Within r2SCAN, ZrPtGe (#62) (under biaxial strain of +0.5% in the (001) plane) is found to have an average volume per atom of 17 Å3/atom. Experimentally, unstrained ZrPtGe (Pnma) has a volume of 16.91 Å³/atom (295 K, diffraction). Within SOGGA, NbVB6 (#8) is found to have an average volume per atom of 8 Å3/atom. MgPbHg2Te4 (#121) was studied in MGGAC, where its electron effective mass m* equals 0.24 m₀. RuCo2Ni (#8) (under biaxial strain of +1.5% in the (010) plane) was studied in PBEsol+DMFT, where its largest persistent d-electron local moment in the paramagnet equals 0.668 μB, its largest equal-time local magnetic moment of any d shell equals 1.606 μB and its quasiparticle mass enhancement equals 1.924. YUBi2 (#123) was studied in LDA, where its lowest zone-centre optic mode frequency (negative when imaginary) equals 47.37 cm^-1. V2Sn3S3Se7 (#156) was studied in rev-vdW-DF2, where its ρ_calc equals 5.369 g/cm3, its average nearest-neighbour interatomic distance equals 2.606 angstrom, its a equals 3.675 angstrom, its unit-cell parameter c equals 29.27 angstrom and its Sn-site bond length averaged over the 6 nearest neighbours equals 2.679 angstrom. Cu3AsS4 (#215) was studied in SCAN, where its density of states within about 0.2 eV of the Fermi energy equals 0.286 states/eV per atom. Ba2PbBr3I3 (#190) was studied in PET-OMAD-S (machine-learned potential), where its average volume per atom equals 34 Å3/atom. Within r²SCAN+rVV10, W2MoVTe8 (#156) (under biaxial strain of +1.5% in the (0001) plane) is found to have an ε_zz (z normal to the (0001) plane) of -0.836 %. HfZr2VTe8 (#10) was studied in HSE06+D3(BJ), where its calculated bandgap equals 0.0 eV. Sc6AlGaO2 (#69) (ε = -1.5% along [010], all other strain components zero) was studied in PBEsol, where its density of states within about 0.2 eV of the Fermi energy equals 0.567 states/eV per atom, its strain energy equals 2.742 meV/atom and its uniaxial tensile stress (negative in compression) equals -3.669 GPa. Within HSE06, CrTi2NbN4 (#8) (up-up-down spin configuration) is found to have a density of states within about 0.4 eV of the Fermi energy of 0.277 states/eV per atom, a spin polarization around the Fermi energy of 0.21 % and a highest spin magnetic moment among all atomic sites of 2.312 μB.